Task: estimate the BLYP result for Fe$_{4}$Pd [#166].
Answer: net moment 2.2 μB/atom

Task: estimate the PBE result for Nb2Ni3Ag [R-3m].
Answer: net moment 0.3 μB/atom

Task: estimate the LDA result for TaMoO$_{4}$ [#14].
Answer: net moment 0.4 μB/atom

Task: estimate the PBE+U result for Cr2Sn2O7 [I41/amd].
Answer: net moment 0.0 μB/atom

Q: What does HSEsol give for MnBr$_{2}$ [#12] (+1.6% biaxial strain in (001), no Poisson relaxation)?
A: The net moment is 0.0 μB/atom.

Task: estimate the RPBE+U result for CrSnO$_{3}$ [#146] (remark: not the ground state).
Answer: net moment 0.0 μB/atom

Q: What does r2SCAN give for SrFeSiO$_{2}$ [#123]?
A: The net moment is 0.5 μB/atom.

Q: What does PBE+U give for FeSnAs$_{2}$O$_{8}$ [#12]?
A: The net moment is 0.3 μB/atom.

Q: What does PBE give for Mn$_{3}$O$_{4}$ [#141] (remark: not the ground state)?
A: The net moment is 1.9 μB/atom.
Measurements on Mn3O4 (I41/amd) find a saturation moment per atom of 0.264 μB (body-centred tetragonal, 0 K).

Q: What does PBE give for TiWCo$_{4}$ [#216] ([110] axis strained uniaxially by -3%)?
A: The net moment is 0.3 μB/atom.

Q: What does PBE give for NiFe [#187] (strained +4.5% in shear between [1$\bar{1}$00] and [0001])?
A: The net moment is 1.6 μB/atom.
When unstrained Fe0.5Ni0.5 (alloy, Fm-3m) is measured, the saturation moment per atom is 1.65 μB (magnetisation).

Task: estimate the LDA result for CoNiAl$_{2}$ [#123].
Answer: net moment 0.1 μB/atom

Task: estimate the PBE result for Fe$_{3}$NiB$_{4}$ [#31].
Answer: net moment 0.3 μB/atom

Q: What does PBE+U give for Sr$_{4}$Ni$_{6}$TeO$_{16}$ [#42]?
A: The net moment is 0.0 μB/atom.

Q: What does r2SCAN give for Ni$_{3}$Ir [#25]?
A: The net moment is 0.7 μB/atom.

Task: estimate the PBEsol result for La$_{2}$LuFeO$_{6}$ [#123] (under an applied pressure of 5 GPa).
Answer: net moment 0.3 μB/atom

Q: What does r2SCAN give for Co$_{2}$AlO$_{4}$ [#74] (remark: not the ground state)?
A: The net moment is 0.7 μB/atom.

Q: What does AM05 give for CaMnSSe [#8]?
A: The net moment is 0.0 μB/atom.

Q: What does WC give for GdN [Fm-3m]?
A: The net moment is 3.5 μB/atom.
In experiments on GdN (Fm-3m), the saturation moment per atom is 3.5 μB.

Q: What does r2SCAN give for ScBiFe$_{2}$O$_{6}$ [#146] (in the ferromagnetic phase)?
A: The net moment is 0.6 μB/atom.

Task: estimate the PBEsol result for Fe3CoNi8 [Pmmm] (-3.6% biaxial strain in the (001) plane).
Answer: net moment 1.3 μB/atom

Q: What does optB86b-vdW give for HfVTi$_{2}$O$_{8}$ [#35] (biaxial ε$_{∥}$ = -1%, (100) plane)?
A: The net moment is 0.1 μB/atom.

Task: estimate the PBEsol result for KNaCo$_{4}$Se$_{4}$ [#12].
Answer: net moment 0.4 μB/atom

Q: What does PBE give for Heusler MnFe$_{2}$Si?
A: The net moment is 0.8 μB/atom.
Experiment gives it a saturation moment per atom of 0.575 μB (saturation magnetization).

Q: What does PBE+U give for NaFeTi$_{2}$O$_{6}$ [#99]?
A: The net moment is 0.0 μB/atom.

Task: estimate the PBE result for MnMoB4 [Pmmm].
Answer: net moment 0.0 μB/atom

Q: What does PBE give for Sr2VNbO6 [P4/mmm] (-0.75% biaxial strain in the (001) plane)?
A: The net moment is 0.2 μB/atom.

Q: What does PBE give for MoSnS$_{4}$ [#65] (lattice parameters set to VSnS$_{4}$ values)?
A: The net moment is 0.1 μB/atom.

Q: What does PBE give for Bi$_{2}$CrCoO$_{6}$ [#99]?
A: The net moment is 0.3 μB/atom.

Q: What does PBEsol give for RuHfSr2O6 [P4/mmm]?
A: The net moment is 0.2 μB/atom.

Task: estimate the r2SCAN result for TaCo [P-6m2].
Answer: net moment 0.7 μB/atom

Task: estimate the RPBE result for RhCo$_{4}$Ag [#174] (biaxial ε$_{∥}$ = +3%, (10$\bar{1}$0) plane).
Answer: net moment 1.4 μB/atom